First-principles data

Compound, Space group, Case, Method, Remark, Result, observed
SrYPb6, Fm-3m, "Pb-site Ga, 1 in 24", DFT-r2SCAN, -, unit-cell parameter a 9.817 Å; average distance from the dopant site to its 12 nearest neighbors 3.410 Å; relative variation of the volume per atom -1.105 %, -
ScHf2Pt9, P4/mmm, "Hf-site W, 1 in 8", DFT-r2SCAN, -, unit-cell parameter a 3.996 Å; unit cell dimension c 11.96 Å; average distance from the dopant site to its 12 nearest neighbors 2.773 Å; relative variation of the volume per atom -0.321 %, -
La2IrAu3Ga4, C222, "Au-site Ag (5-fold site), 1 in 9", DFT-PBEsol, -, unit-cell parameter a 6.137 Å; b-axis lattice constant 6.135 Å; unit cell dimension c 10.52 Å; average distance from the dopant site to its 5 nearest neighbors 2.576 Å; relative variation of the volume per atom 0.079 %, -
AgBiF4, I4_1md, "Bi-site Pb, 1 in 4", DFT-r2SCAN, -, unit-cell parameter a 7.608 Å; unit cell dimension c 7.436 Å; average distance from the dopant site to its 6 nearest neighbors 2.452 Å; relative variation of the volume per atom -2.032 %, -
YbPt3, Pm-3m, "Pt-site Fe, 1 in 24", DFT-PBEsol, -, unit-cell parameter a 4.035 Å; average distance from the dopant site to its 12 nearest neighbors 2.825 Å; relative variation of the volume per atom -0.261 %, -
CaZn7O8, P3m1, "Hg substituting for Zn (site 3 of 3), 14.3% Hg", DFT-r2SCAN, -, unit-cell parameter a 6.737 Å; unit cell dimension c 5.296 Å; average distance from the dopant site to its 4 nearest neighbors 2.259 Å; relative variation of the volume per atom 4.981 %, -
MgScAu2, -, "(110) slab, about 9 Å thick", DFT-PBEsol, -, unit-cell parameter a 4.670 Å; b-axis lattice constant 6.604 Å; average nearest-neighbor distance 2.800 Å; thickness between the outermost atoms 7.037 Å, -
Cs2LiIrBr6, P-3m1, "Br-site Se, 1 in 18", DFT-HSE06, -, unit-cell parameter a 7.677 Å; unit cell dimension c 6.537 Å; average distance from the dopant site to its 2 nearest neighbors 2.524 Å; relative variation of the volume per atom 0.225 %, -
Pb7S6Se, R-3, -, DFT-HSE06, -, unit-cell parameter a 11.22 Å; unit cell dimension c 10.40 Å, -
Sc4Rh2CoZn, R-3m, "La substituting for Sc (next to 1 Co, 4 Rh, 6 Sc and 3 Zn), 1 in 16", DFT-r2SCAN, -, unit-cell parameter a 4.581 Å; unit cell dimension c 22.51 Å; average distance from the dopant site to its 14 nearest neighbors 3.111 Å; relative variation of the volume per atom 2.633 %, -
α-Ti3C2Si, -, "Ti-site Nb (3-fold site), 1 in 24", DFT-r2SCAN, -, unit-cell parameter a 3.069 Å; unit cell dimension c 17.71 Å; average distance from the dopant site to its 3 nearest neighbors 2.138 Å; relative variation of the volume per atom 0.267 %, -
Sr4PbS5, I4/mmm, "S-site O (next to 6 Sr), 1 in 25", DFT-r2SCAN, -, unit-cell parameter a 4.241 Å; unit cell dimension c 30.01 Å; average distance from the dopant site to its 6 nearest neighbors 2.823 Å; relative variation of the volume per atom -1.530 %, -
Zr2Ti2GeSi, P4mm, "Si-site Al, 1 in 4", DFT-r2SCAN, -, unit-cell parameter a 3.827 Å; unit cell dimension c 7.398 Å; average distance from the dopant site to its 9 nearest neighbors 2.789 Å; relative variation of the volume per atom 1.050 %, -
ZrSiO4, C2/c, -, DFT-r2SCAN, -, unit-cell parameter a 6.706 Å; b-axis lattice constant 10.53 Å; unit cell dimension c 4.742 Å; volumetric mass density 5.143 g/cm³; average nearest-neighbor distance 1.734 Å; average nearest-neighbor distance around Zr (CN = 8) 2.211 Å, ZrSiO4 (phase not stated): density = 4.7 g/cm³
cubic CaSiO3 perovskite, Pm-3m, "Y substituting for Ca, 12.5% Y", DFT-r2SCAN, doubtful: the cell's symmetry or starting geometry may have kept it from a lower structure, unit-cell parameter a 3.590 Å; average distance from the dopant site to its 12 nearest neighbors 2.514 Å; relative variation of the volume per atom 1.651 %, -
Zr5TaAsN5, P1, middle pair, DFT-r2SCAN, -, unit-cell parameter a 6.525 Å; b-axis lattice constant 6.570 Å; unit cell dimension c 8.625 Å; d_min(As–As) 3.151 Å, -
PdGeBi, C2/m, -, DFT-r2SCAN, -, "unit-cell parameter a 8.784 Å; b-axis lattice constant 4.004 Å; unit cell dimension c 7.699 Å; volumetric mass density 9.594 g/cm³; average nearest-neighbor distance 2.625 Å; ∠(a, c) of the conventional cell 97.20 °", -
MgAg2InF7 weberite, -, "In-site Al, 1 in 4", DFT-r2SCAN, -, unit-cell parameter a 7.394 Å; b-axis lattice constant 10.43 Å; unit cell dimension c 7.771 Å; average distance from the dopant site to its 6 nearest neighbors 1.816 Å; relative variation of the volume per atom -2.829 %, -
MoCr, -, "(010) slab, about 11 Å thick ({110} on the underlying cubic axes)", DFT-PBEsol, -, unit-cell parameter a 3.006 Å; b-axis lattice constant 4.172 Å; average nearest-neighbor distance 2.507 Å; thickness between the outermost atoms 8.579 Å, -
Rb2LiCdF6, Fm-3m, "Li-site Na, 1 in 4", DFT-r2SCAN, -, unit-cell parameter a 8.478 Å; average distance from the dopant site to its 6 nearest neighbors 2.166 Å; relative variation of the volume per atom 2.986 %, -
ordered AlP0.8Sb0.2, I-4, -, DFT-r2SCAN, -, unit-cell parameter a 8.865 Å; unit cell dimension c 5.614 Å, -
CaLa2Ir, R3m, "La-site Zr (site 1 of 2), 1 in 14", DFT-PBEsol, -, unit-cell parameter a 4.141 Å; unit cell dimension c 28.19 Å; average distance from the dopant site to its 3 nearest neighbors 2.613 Å; relative variation of the volume per atom -1.950 %, -
ScAgCr2O8, I-4m2, -, DFT-r2SCAN, -, unit-cell parameter a 6.974 Å; unit cell dimension c 6.085 Å, -
CrB-type LaGa, -, -, DFT-r2SCAN, -, unit-cell parameter a 4.599 Å; b-axis lattice constant 11.48 Å; unit cell dimension c 4.250 Å; volumetric mass density 6.174 g/cm³; average nearest-neighbor distance 2.931 Å; minimum atomic pair distance r_min 2.626 Å, a = 4.493 Å (on the paper's own axes)
PdZn5, Amm2, -, DFT-r2SCAN, -, unit-cell parameter a 4.272 Å; b-axis lattice constant 2.785 Å; unit cell dimension c 14.20 Å; volumetric mass density 8.520 g/cm³; average nearest-neighbor distance 2.651 Å; minimum atomic pair distance r_min 2.642 Å, -
MnFePd2Ni4, P4/mmm, "Cu substituting for Pd (next to 4 Fe and 8 Ni), under +0.5% of biaxial strain in the (001) plane, 25% Cu", DFT-PBEsol, -, unit-cell parameter a 3.660 Å; unit cell dimension c 7.027 Å; average distance from the dopant site to its 12 nearest neighbors 2.509 Å; relative variation of the volume per atom -1.840 %, -
Y6SbTe3S2, C2/m, -, DFT-r2SCAN, -, unit-cell parameter a 7.252 Å; b-axis lattice constant 12.54 Å; unit cell dimension c 7.435 Å, -
TaNi3, Fmmm, -, DFT-r2SCAN, -, unit-cell parameter a 5.090 Å; b-axis lattice constant 5.092 Å; unit cell dimension c 7.429 Å; volumetric mass density 12.32 g/cm³; average nearest-neighbor distance 2.545 Å; average nearest-neighbor distance around Ta (CN = 12) 2.573 Å, -
CaSc4Zn5, P4/mmm, -, DFT-r2SCAN, -, unit-cell parameter a 3.383 Å; unit cell dimension c 16.99 Å; volumetric mass density 4.669 g/cm³; average nearest-neighbor distance 2.900 Å; minimum atomic pair distance r_min 2.839 Å, -
ScCuGa, Pnma, -, DFT-r2SCAN, -, unit-cell parameter a 6.516 Å; b-axis lattice constant 4.186 Å; unit cell dimension c 7.221 Å; volumetric mass density 6.011 g/cm³; average nearest-neighbor distance 2.571 Å; average nearest-neighbor distance around Cu (CN = 10) 2.759 Å, -
iron trigallide, P4_2/mnm, "Ga-site Pb (2-fold site), 4.17% Pb", DFT-r2SCAN, doubtful, unit-cell parameter a 6.252 Å; unit cell dimension c 6.506 Å; average distance from the dopant site to its 2 nearest neighbors 2.482 Å; relative variation of the volume per atom 2.344 %, -
Mo2WPt6Cu3, Cmmm, -, DFT-r2SCAN, -, unit-cell parameter a 3.915 Å; b-axis lattice constant 11.72 Å; unit cell dimension c 7.482 Å; volumetric mass density 16.80 g/cm³; average nearest-neighbor distance 2.686 Å; average nearest-neighbor distance around Cu (CN = 12) 2.703 Å, -